Within GGA-PBEsol, RbLiZnSe2 (I-4m2, tetragonal) is found to have a mean atomic volume of 23.6 Å^3/atom. ordered Cd0.2Hg0.4Zn0.4Se (Imm2, orthorhombic) was studied in LDA, where its mean atomic volume equals 25.4 Å^3/atom. PbMgAsO4Cl (C2/c, monoclinic) was studied in HSE, where its mean atomic volume equals 16.1 Å^3/atom. lithium hexafluorotitanate (P-31m, trigonal) was studied in SevenNet-0 (machine-learned potential), where its mean atomic volume equals 10.7 Å^3/atom. Measurements on Li2TiF6 (P42/mnm) find a volume of 10.64 Å³/atom (diffraction). Ge3SiC (Cm) was studied in MACE-MPA-0 (machine-learned potential), where its mean atomic volume equals 17.4 Å^3/atom. Ba2ZnSn (Fm-3m, cubic) was studied in LDA, where its mean atomic volume equals 33.0 Å^3/atom. Ti5C2N3 (Immm, orthorhombic) was studied in PET-MAD-S 1.6 (machine-learned potential), where its mean atomic volume equals 9.8 Å^3/atom. Within r²SCAN, Sc3Ga (Pm-3m, cubic) is found to have a mean atomic volume of 20.9 Å^3/atom. Within GGA-PBEsol, MgCd7Ga (Fmm2, orthorhombic) is found to have a mean atomic volume of 20.5 Å^3/atom. Within PET-OMat-S (machine-learned potential), Ag2In (I41/amd, tetragonal) is found to have a mean atomic volume of 19.6 Å^3/atom. Hf2NbAg (P4/mmm, tetragonal) was studied in r²SCAN, where its mean atomic volume equals 19.7 Å^3/atom. Within rVV10, C3N2H4I (C2/m, monoclinic) is found to have a mean atomic volume of 12.5 Å^3/atom. PdPtNiTe6 (P312, trigonal) was studied in r²SCAN, where its mean atomic volume equals 24.8 Å^3/atom. Pt2Cu3Al2 (R3m, rhombohedral) was studied in r²SCAN, where its mean atomic volume equals 13.7 Å^3/atom. Within r²SCAN, Tl2S2Te (Cmc21, orthorhombic) is found to have a mean atomic volume of 29.5 Å^3/atom. GaAlPSb (Cm) was studied in r2SCAN+rVV10, where its mean atomic volume equals 24.2 Å^3/atom. Li2CuAgO4 (Pmm2, orthorhombic) was studied in SevenNet-l3i5 (machine-learned potential), where its mean atomic volume equals 11.8 Å^3/atom. LuSc3Ge4 (Cm, monoclinic) was studied in PET-OMat-S (machine-learned potential), where its mean atomic volume equals 19.9 Å^3/atom. Mn2SbVO6 (P21/c, monoclinic) was studied in MACE-MPA-0 (machine-learned potential) (remark: not the ground state), where its mean atomic volume equals 11.5 Å^3/atom. lead titanate (P21/m, monoclinic) was studied in HSE06+D3, where its mean atomic volume equals 13.7 Å^3/atom. Measurements on PbTiO3 (P4mm) find a volume of 12.63 Å³/atom (diffraction). ZnCu3Sn3SiP8 (C2) was studied in r²SCAN, where its mean atomic volume equals 20.5 Å^3/atom. Within r²SCAN, Mn2Al3Si2 (Cm) is found to have a mean atomic volume of 13.1 Å^3/atom. Within GGA-PBEsol, SrCaSn2Te4 (P2/m) is found to have a mean atomic volume of 32.8 Å^3/atom. W3Ir (Pm-3n, cubic) was studied in vdW-DF-C09, where its mean atomic volume equals 15.5 Å^3/atom. Within r²SCAN, ordered Ni5Al0.5In2.5 (Immm, orthorhombic) is found to have a mean atomic volume of 13.5 Å^3/atom. MgAgCu2 (I4/mmm) was studied in r²SCAN, where its mean atomic volume equals 14.5 Å^3/atom. Y2SiS (I41/amd, tetragonal) was studied in HSE, where its mean atomic volume equals 23.1 Å^3/atom. Within r²SCAN, BaSrAu3 (Amm2, orthorhombic) is found to have a mean atomic volume of 29.1 Å^3/atom. Within HSE, Ba2NiF6 (P-3m1, trigonal) is found to have a mean atomic volume of 14.5 Å^3/atom. MgO (Fm-3m) was studied in r²SCAN, where its mean atomic volume equals 9.2 Å^3/atom. Measurements on it find a volume of 9.34 Å³/atom (diffraction). Within MS1, Zr2Ru3NiSi2Ge (Amm2, orthorhombic) is found to have a mean atomic volume of 15.0 Å^3/atom. K5AuO2Te (P4/mmm) was studied in r²SCAN, where its mean atomic volume equals 29.7 Å^3/atom.